DFT results

compound  space group  functional  remark  highest zone-center phonon frequency [cm⁻¹]  observed
Ga2O3  Pbcn  r²SCAN  without LO-TO splitting  736  Ga2O3 (C2/m): highest zone-centre phonon 767 cm⁻¹ (at room temperature, by Raman scattering, on a single crystal)
trigonal S1 Zn1  P3m1  r²SCAN  without LO-TO splitting  342  S1 Zn1 (F-43m): highest zone-centre phonon 277 cm⁻¹ (Raman scattering at room temperature)
cubic Ir7 Si1  Fm-3m  r²SCAN  has imaginary modes; without LO-TO splitting  225  -
trigonal Mo1 O6 Sn2  P321  r2SCAN+U  has imaginary modes; without LO-TO splitting  741  -
rhombohedral Ni7 O21 Sr9  R-3c  r2SCAN+U  without LO-TO splitting  696  -
monoclinic O5 Sr1 Ti2  C2  r²SCAN  without LO-TO splitting  869  -
hexagonal In1 Te1  P63/mmc  r2SCAN+rVV10  without LO-TO splitting  207  -
stibnite Sb2S3  Pnma  r2SCAN+rVV10  without LO-TO splitting  343  -
monoclinic Ag1 F1 Mo1 O3  P21/m  r²SCAN  without LO-TO splitting  986  -
monoclinic Cr2 Fe1 Se4  C2/m  r²SCAN  without LO-TO splitting  286  -
NiPdV2O8  P-3m1  r2SCAN+U  without LO-TO splitting  1042  -
orthorhombic Ca3 Mo1 N3  Cmcm  r²SCAN  without LO-TO splitting  779  -